Calculated properties

We ran PBEsol on a two-dimensional crystal of monoclinic MoTiS4 in Cm (2 layers) and found that its work function φ is 6.20 eV.

We ran PBEsol on the (001) surface of MgPb in Pmma (21.4 Å film) and found that its work function φ is 3.89 eV.

When the (101) surface plane of tetragonal In2Zn in I4/mcm (4.3 Å film) is calculated with LDA, the work function φ is 4.25 eV.

When the (0001) surface plane of trigonal In2Li in P-3m1 (7.2 Å film) is calculated with PBE (remark: doubtful: the k-mesh, or the interpolation on it, may be too coarse), the work function φ is 4.13 eV.

We ran PBEsol on the (001) surface plane of orthorhombic TiLaGe2 in Cmcm (4.1 Å film) and found that its work function φ is 3.30 eV.

We ran PBEsol on the (110) surface plane of B2 RuSc in Pm-3m (13.6 Å film) and found that its work function φ is 3.82 eV.

When the (010) surface of orthorhombic NiGe in Pnma (5.1 Å film) is calculated with PBEsol, the work function φ is 4.58 eV.

We ran r2SCAN+SOC on a slab model of the (010) surface of Pt2LaGeSi (about 11 Å thick ({100} on the underlying tetragonal axes), with Lu for the outermost La) and found that its work function φ is 4.51 eV.

When the (10-10) surface plane of hexagonal CoRh in P63/mmc (9.0 Å film) is calculated with PBEsol, the work function φ is 5.00 eV.

We ran PBE on the (110) surface plane of monoclinic CSi4 in C2/m (4.8 Å film) and found that its work function φ is 4.64 eV.

We ran LDA on a sheet of TiS2 in P-3m1 (2 layers) and found that its work function φ is 5.96 eV.

We ran PBEsol on the (0001) surface of Mo3TlTe3 in P63/m (6.8 Å film) and found that its work function φ is 4.35 eV.

When the (10-10) surface plane of δ′-niobium mononitride in P63/mmc (5.2 Å film) is calculated with PBEsol, the work function φ is 3.57 eV. Experimentally, NbN (phase not stated) has a work function of 3.92 eV.

When a slab model of the (110) surface of FeTi (about 12 Å thick, with Ru for the outermost Fe) is calculated with LDA, the work function φ is 4.96 eV.

We ran PBEsol on the (100) surface plane of tetragonal AgPdRb2F6 in I4/mmm (6.1 Å film) and found that its work function φ is 5.43 eV.

When the (11-20) surface plane of rhombohedral CrNaSe2 in R-3m (7.4 Å film) is calculated with PBEsol, the work function φ is 4.07 eV.

We ran WC on the (100) surface plane of tetragonal RuMnLaSi2 in I-4m2 (6.1 Å film) and found that its work function φ is 3.50 eV.

We ran PBE on the (11-20) surface plane of hexagonal MoHfN2 in P-6m2 (6.0 Å film) and found that its work function φ is 3.86 eV.

We ran r²SCAN on the (110) surface plane of tetragonal ZrTiCN in P4/mmm (4.5 Å film) and found that its work function φ is 2.69 eV.

We ran r²SCAN on the (001) surface plane of monoclinic Ag2Li in P2/m (6.7 Å film) and found that its work function φ is 3.93 eV.

When a neutral phosphorus antisite on the bromine site in a sheet of MoPBr (36-atom cell) is calculated with PBE (remark: doubtful), the work function φ is 3.70 eV.

We ran PBEsol on the (100) surface plane of α-diplatinum silicide (5.9 Å film) and found that its work function φ is 5.12 eV. Experimentally, Pt2Si (I4/mmm) has a work function of 5.6 eV (approximate mid-value of reported values).

We ran vdW-DF-cx on a two-dimensional crystal of trigonal vanadium diselenide in P-3m1 (1 layer) and found that its work function φ is 5.11 eV. In the lab, VSe2 (P-3m1) shows a work function of 5 eV (film, 1 layer, 300 K, synchrotron photoemission).

When the (0001) surface of CoCu2 in P-3m1 (6.3 Å film) is calculated with revPBE, the work function φ is 4.72 eV.

When the (110) surface plane of bcc molybdenum (11.1 Å film) is calculated with PBEsol, the work function φ is 4.61 eV. In experiments on it, the work function is 4.95 eV ((110) face).

When a two-dimensional crystal of trigonal chromium antimony trisulfide in P3m1 (1 layer) is calculated with rev-vdW-DF2 (remark: doubtful), the work function φ is 5.24 eV.

When a two-dimensional crystal of monoclinic WNbSe4 in Cm (2 layers) is calculated with PBE+D3(BJ), the work function φ is 5.41 eV.

We ran LDA on the (111) surface plane of fcc elemental silver (4.8 Å film) and found that its work function φ is 4.97 eV. Experimentally, it has a work function of 4.5 eV (single crystal, (111) face, 298 K, UPS secondary electron cutoff).

We ran PBEsol on the (110) surface plane of orthorhombic NbScSi4 in F222 (4.2 Å film) and found that its work function φ is 3.70 eV.

We ran PBEsol on the (001) surface plane of C54 titanium disilicide (8.5 Å film) and found that its work function φ is 3.77 eV. As measured, TiSi2 (Fddd) has a work function of 3.95 eV.

When the (100) surface plane of tetragonal Au4NI in I-4m2 (10.8 Å film) is calculated with PBEsol, the work function φ is 4.41 eV.

When the (010) surface plane of orthorhombic ordered Al0.5In0.25Ga0.25Te0.75Se0.25 in Immm (5.8 Å film) is calculated with LDA, the work function φ is 4.42 eV.